1. Sb2Se3 (Pnma), +0.75% biaxial strain in the (100) plane: PBE+D3(BJ) volume 27 Å³ per atom; vs measured: unstrained Sb2Se3 (Pnma): volume 26.92 Å³/atom (diffraction)
2. Si5GeN8 (Pm), -0.75% uniaxial strain along [100]: GGA-PBEsol longest distance from N to its first shell of neighbours 1.831 Å, mean transverse strain 0.209 %
3. KSrCO3F (P-6m2, hexagonal), uniaxially strained by +4.5% along [0001]: GGA-PBEsol electron effective mass 0.61 electron masses
4. Ca4SbB3O10 (Cm, monoclinic): GGA-PBE formation energy -2.6 eV per atom
5. NbAs (I41md), on the lattice of NbP: GGA-PBE mean distance to the nearest neighbour 2.544 Å, mean distance from the As site to its 6 nearest neighbours 2.545 Å
6. GeSi3O8 (C2/m): PET-MAD-S 1.6+D3(BJ) (machine-learned potential) volume 8 Å³ per atom
7. BiInSe2Te, 2D sheet, under an in-plane biaxial strain of +0.5%: PBE0@PBE theoretical smallest direct gap 2.393 eV
8. LiBiO3 (R-3, rhombohedral): SevenNet-0 (machine-learned potential) bulk modulus 61 GPa
9. CPH6F, 2D sheet: HSEsol theoretical smallest direct gap 5.882 eV
10. TiNbN2 (P2/m, monoclinic), ε_biax = +0.8% in the (001) plane: PET-OMat-S (machine-learned potential) volume 10 Å³ per atom
11. NaLiNb2O6 (R3, rhombohedral), uniaxially strained by -1.6% along [0001]: MACE-MPA-0 (machine-learned potential) volume 12 Å³ per atom
12. D019 V3Sn, under 4 GPa pressure: GGA-PBEsol volume 15 Å³ per atom; vs measured: V3Sn (P63/mmc) at ambient pressure: volume 15.99 Å³/atom (diffraction)
13. Ti2TaMoCo8 (P3m1): PET-OMat-S (machine-learned potential) bulk modulus 185 GPa
14. GaTeCl, 2D sheet: GGA-PBE electron affinity 4.4 eV
15. Ta5NbC6 (C2/m, monoclinic), uniaxially strained by +1.6% along [100]: r²SCAN lattice constant a 10.65 Å, lattice constant b 3.150 Å, lattice constant c 8.929 Å, density 13.15 g/cm³, mean distance to the nearest neighbour 2.226 Å, shortest distance from C to its first shell of neighbours 2.218 Å
16. SnSi5C6 (P3m1): GGA-PBEsol lowest optical phonon at the zone centre (negative if imaginary) 89.91 cm⁻¹, mean electronic relative permittivity 7.624